Calculated properties

Experiment gives Hf3N4 (I-43d) a volume of 10.75 Å³/atom (diffraction). Within DFT-r2SCAN, c-Hf$_3$N$_4$ is found to have a volume of 10.8 Å³/atom. Within DFT-HSE06, Ga1 Pd1 (P2$_1$3, no. 198) is found to have a Debye temperature of 327 K.